Simulation summary

Cu2ZnCl4 (I-42m) / GFN1-xTB (tight binding) / cell volume per atom: 24 Å^3/atom
ScPd6Ge2 (#189) / PET-MAD-S 1.6 (machine-learned potential) / cell volume per atom: 15 Å^3/atom
ordered Cd0.2Hg0.2Zn0.6S (#160) / r²SCAN / cell volume per atom: 22 Å^3/atom
TiRu3 (#221) / PET-OMat-S (machine-learned potential) / cell volume per atom: 14 Å^3/atom
ordered Sc4RuZn0.5Hg0.5 (#139) / GGA-PBEsol / cell volume per atom: 20 Å^3/atom
Fe5Co2Ni (#139) / MEAM (force field) / cell volume per atom: 12 Å^3/atom
Ti3Al7 (#12) / EAM (force field) / cell volume per atom: 17 Å^3/atom
WZ AlAs / rVV10 / cell volume per atom: 24 Å^3/atom [experimental value: AlAs (F-43m): volume = 22.67 Å³/atom (diffraction)]
ordered YTa0.5Nb0.5N2O (#6) / HSE / cell volume per atom: 13 Å^3/atom
Pd4AuIn (#12), (001)-plane biaxial strain: +1.6% / GGA-PBEsol / cell volume per atom: 16 Å^3/atom
InGaAl5P7 (R3m) / HSE / cell volume per atom: 21 Å^3/atom
C5H7N3O3 (P21/c) / r2SCAN+D3(BJ) / cell volume per atom: 9 Å^3/atom [experimental value: volume = 9.51 Å³/atom (120 K, diffraction)]
Fe3Pt4Al (#47) / PET-OMat-S (machine-learned potential) / cell volume per atom: 13 Å^3/atom
HfTi2N3 (#11) / HSE / cell volume per atom: 10 Å^3/atom
NiAg2Mn2O6 (#146), pressurized to 2 GPa / SevenNet-0 (machine-learned potential) / cell volume per atom: 12 Å^3/atom
CdSb2 (Pa-3) / GGA-PBEsol / cell volume per atom: 28 Å^3/atom
Lu2IrCo (#123), pressurized to 2.5 GPa / CHGNet 0.3.0 (machine-learned potential) / cell volume per atom: 18 Å^3/atom
Mg7FeO8 (#123) / GGA-PBEsol / cell volume per atom: 9 Å^3/atom
CaPd3Ge (#74) / r²SCAN / cell volume per atom: 19 Å^3/atom
In3GaTe2S2 (F222) / WC (remark: doubtful: the k-mesh, or the interpolation on it, may be too coarse) / cell volume per atom: 28 Å^3/atom
Co2AlSi (#225), ↑↓↑↓ spin stacking of (001) planes / HSEsol / cell volume per atom: 11 Å^3/atom
CaNi2GeSi (P4/nmm) / rVV10 / cell volume per atom: 16 Å^3/atom
MgScAlTe4 (#82), under uniaxial strain of +0.5% in the [110] direction / HSE / cell volume per atom: 35 Å^3/atom
fergusonite LaNbO4 / r²SCAN (remark: doubtful: the cell's symmetry or starting geometry may have kept it from a lower structure) / cell volume per atom: 14 Å^3/atom [experimental value: volume = 13.85 Å³/atom (diffraction)]
GeBi2S2Te2 (#25), pressurized to 2 GPa / HSE / cell volume per atom: 29 Å^3/atom
SiCl2F3I (#64) / rVV10 / cell volume per atom: 22 Å^3/atom
Co6NiTa2Si2 (#156) / r²SCAN / cell volume per atom: 12 Å^3/atom
Mn5Au (#189) / HSE (remark: doubtful) / cell volume per atom: 17 Å^3/atom
BaGa2O4 (Pnma) / r²SCAN / cell volume per atom: 13 Å^3/atom
BaIrGeO6 (#149) / MACE-MPA-0 (machine-learned potential) / cell volume per atom: 15 Å^3/atom
SiCl4 (I-43m), at 0.5 GPa / MACE-MPA-0+D3(BJ) (machine-learned potential) / cell volume per atom: 33 Å^3/atom
AuPdNiGa (#47) / MACE-MPA-0 (machine-learned potential) / cell volume per atom: 15 Å^3/atom